Computed values

When TiRhAl2 (space group P-6m2) is calculated with PET-OMAD-S (machine-learned potential) (remark: without LO-TO splitting), the highest phonon wavenumber at q = 0 (without LO–TO splitting) is 361 cm⁻¹.
We ran BLYP on Mg5VO6 (space group C2/m) and found that its total magnetic moment per atom is 0.25 μB/atom.
When TaTe4 (tantalum tetratelluride) (space group P4/mcc) is calculated with PBEsol, the stiffness matrix element C44 is 11.02 GPa, the Poisson's ratio (Voigt–Reuss–Hill average) is 0.273, the polycrystalline P-wave velocity is 2.893 km/s, the transverse acoustic velocity vT in polycrystalline form is 1.617 km/s and the θD^el is 174.8 K.
We ran AM05 on V2Al5Zn (space group Cmmm) (remark: doubtful: it includes the strain energy of another functional's geometry) and found that its mixing energy relative to VAl3 and VZn3 in the I4/mmm structure is -15.96 meV/atom.
We ran LDA on MgRuGa (space group I4mm) and found that its V/N is 14.8 Å³ per atom.
When Ba2CuZnO4 (space group P4/mmm) is calculated with HSE06, the V/N is 17.6 Å³ per atom.
We ran PET-OMAD-S+D3(BJ) (machine-learned potential) on Na2BaSiS4 (space group I-42m) and found that its min. optical phonon freq. at Γ (imag. as negative) is 64.05 cm⁻¹.
We ran r2SCAN on Li2PtO2 (space group Immm) (remark: without LO-TO splitting) and found that its highest phonon wavenumber at q = 0 (without LO–TO splitting) is 609 cm⁻¹.
We ran MACE-MPA-0 (machine-learned potential) on Sc2InTe (space group R3m) and found that its stiffness matrix element C44 is 42.11 GPa, its Poisson's ratio (Voigt–Reuss–Hill average) is 0.295, its polycrystalline P-wave velocity is 4.127 km/s, its transverse acoustic velocity vT in polycrystalline form is 2.226 km/s and its θD^el is 251.5 K.
We ran HSE06+D3(BJ) on AgBrCl (space group P21/m) and found that its N(E) within ~0.2 eV of EF is 0.549 states/eV per atom.
We ran PBEsol on YAg (space group Cmcm) and found that its N(E) within ~0.2 eV of EF is 0.897 states/eV per atom, its mean Fermi speed is 2.944 10⁵ m/s, its intraband plasma frequency ωp (isotropic average) is 3.535 eV and its orientation-averaged ρλ product is 14.52 10⁻¹⁶ Ω m².
When Ca2AgAs (space group Fm-3m) is calculated with MACE-MPA-0 (machine-learned potential), the min. optical phonon freq. at Γ (imag. as negative) is 86.06 cm⁻¹.
We ran PBEsol on Au2SnS3 (space group Cc) and found that its min. optical phonon freq. at Γ (imag. as negative) is 26.05 cm⁻¹.
When CaNbP (space group P4/nmm) (on the lattice of CaZrP) is calculated with WC, the N(E) within ~0.2 eV of EF is 0.926 states/eV per atom.
When Cs2PdO2 (space group Cmc2_1) is calculated with PBEsol (remark: without LO-TO splitting), the highest phonon wavenumber at q = 0 (without LO–TO splitting) is 503 cm⁻¹.
When Na3TeF (space group Pm-3m) (6 GPa) is calculated with GW (G0W0@LDA), the theoretical electronic band gap is 4.62 eV.
When Hg2Zn4S3Te3 (space group P3m1) is calculated with PBEsol, the V/N is 25.4 Å³ per atom.
We ran MACE-MPA-0 (machine-learned potential) on Mn2FeNi9 (space group P-3m1) and found that its V/N is 11.3 Å³ per atom.
We ran HSE06 on Ta2Co (space group I4/mcm) (-2% biaxial strain in the (110) plane) and found that its theoretical electronic band gap is 0.00 eV. Measurements on unstrained Ta2Co (C16, I4/mcm) find a band gap of 0 eV (a metal, no gap).
We ran WC on Li4Cu (space group I4/mmm) and found that its N(E) within ~0.2 eV of EF is 0.415 states/eV per atom.
We ran r2SCAN on La2NbAsO8 (space group I-4m2) and found that its unit cell dimension a is 7.504 Å, its unit-cell parameter c is 6.728 Å, its calculated density is 5.029 g/cm3, its mean NN distance is 1.886 Å, its shortest Nb–neighbor distance in the first coordination shell is 1.844 Å and its largest Nb–ligand distance in the first coordination shell is 1.844 Å.
When LuSc2Sn3O6 (space group C2/m) is calculated with PBEsol, the N(E) within ~0.4 eV of EF is 0.123 states/eV per atom, the shear modulus (VRH average) is 52.62 GPa, the isotropic Young's modulus in the Voigt–Reuss–Hill (VRH) scheme is 138.1 GPa, the ω_max(Γ) of the simulation cell is 570.8 cm⁻¹, the mixing energy relative to ScSnO2 and LuSnO2 in the R-3m structure is 2.839 meV/atom and the Poisson's ratio (Voigt–Reuss–Hill average) is 0.312.
We ran HSE12 on Tl2AlH5 (space group P4/mmm) (remark: without LO-TO splitting) and found that its highest phonon wavenumber at q = 0 (without LO–TO splitting) is 1498 cm⁻¹.
We ran MACE-MPA-0 (machine-learned potential) on Sn4Si3C (space group P3m1) (+2.25% biaxial strain in the (0001) plane) and found that its ΔE vs. the undeformed cell is 8.860 meV/atom and its avg. in-plane stress (+ = tension) is 2.495 GPa.
We ran HSE06 on AuGaTe2 (space group I-42d) (+2.4% uniaxial strain along [110]) and found that its V/N is 30.3 Å³ per atom.
We ran PBEsol on CsRbCdBe2O4 (space group Cm) and found that its min. optical phonon freq. at Γ (imag. as negative) is 50.56 cm⁻¹, its average electronic part of the relative permittivity is 3.828 and its long-wavelength index of refraction (isotropic average) is 1.957.
We ran MACE-MPA-0 (machine-learned potential) on HfNb3S6 (space group R-3) (remark: without LO-TO splitting) and found that its highest phonon wavenumber at q = 0 (without LO–TO splitting) is 358 cm⁻¹.
We ran HISS on Ta2NbN3 (space group Amm2) and found that its theoretical electronic band gap is 0.00 eV.
We ran r2SCAN on RuCo3Al4 (space group P4/mmm) and found that its N(E) within ~0.2 eV of EF is 0.309 states/eV per atom.
We ran PET-OMAD-S (machine-learned potential) on Al5P2As2Bi (space group R3m) (-1.5% biaxial strain parallel to (0001)) and found that its ΔE vs. the undeformed cell is 4.609 meV/atom and its avg. in-plane stress (+ = tension) is -2.154 GPa.
When L12 Mn3Pt (space group Pm-3m) (under uniaxial strain of +1.2% in the [110] direction) is calculated with PET-OMat-S (machine-learned potential), the V/N is 13.1 Å³ per atom. In the lab, unstrained Mn3Pt (Pm-3m) shows a volume of 14.08 Å³/atom (diffraction).
We ran HSE06+D3(BJ) on ZrSe2S6 (space group C2/m) and found that its V/N is 20.9 Å³ per atom.